LaO(IO₃) (space group Pca2₁) was studied in HSE06, where its theoretical least direct gap equals 4.27 eV and its theoretical band gap with spin-orbit coupling equals 4.04 eV.

NaGaF₄ (space group Cmc2₁) was studied in r2SCAN, where its theoretical least direct gap equals 6.15 eV.

AgBrCl (space group I4/mmm) was studied in HSE06, where its theoretical least direct gap equals 2.19 eV.

Within HSE06, Li₃HSe (space group P6₃/mmc) is found to have a theoretical least direct gap of 4.71 eV.

thallium carbonate (space group C2/m) was studied in HSE06, where its theoretical least direct gap equals 4.46 eV, its density equals 6.22 g/cm³ and its energy above competing phases equals -195 meV/atom. Experimentally, Tl2CO3 (monoclinic, C2/m) has a density of 7.11 g/cm³ (298 K).

Within HSE06, Au2SnBr6 (space group Fddd) is found to have a theoretical least direct gap of 1.65 eV and a theoretical band gap with spin-orbit coupling of 1.55 eV.

LaCuO3 (space group Pnma) was studied in HSE06, where its theoretical least direct gap equals 1.12 eV.

MgHfN2 (space group R-3m) was studied in r2SCAN, where its theoretical least direct gap equals 2.77 eV.

CuInSi₄As₄ (space group P1) was studied in HSE06, where its theoretical least direct gap equals 1.66 eV, its density equals 4.49 g/cm³ and its energy above competing phases equals 43 meV/atom.

PbI2 (space group Pmma) was studied in HSE06, where its theoretical least direct gap equals 1.14 eV. In the lab, PbI2 (P-3m1) shows a band gap of 2.53 eV (low temperature, exciton energy plus binding energy, exciton spectroscopy).

CaTe2O5 (space group Pbcn) was studied in r2SCAN+rVV10, where its theoretical least direct gap equals 3.14 eV.

Within HSE06, SnBrF (space group P4/nmm) is found to have a theoretical least direct gap of 3.08 eV.

Within r2SCAN, Ag2HgI4 (space group P21) is found to have a theoretical least direct gap of 1.36 eV. In experiments on Ag2HgI4 (I-4), the band gap is 2.45 eV (nanostructure, diffuse reflectance).

Na₃VO₂F₄ (space group P1) was studied in HSE06, where its theoretical least direct gap equals 4.96 eV.

Li₂TaNbO₆ (space group R3) was studied in HSE06, where its theoretical least direct gap equals 5.18 eV.

Na2LiAlF6 (space group P21/c) was studied in HSE06, where its theoretical least direct gap equals 9.93 eV.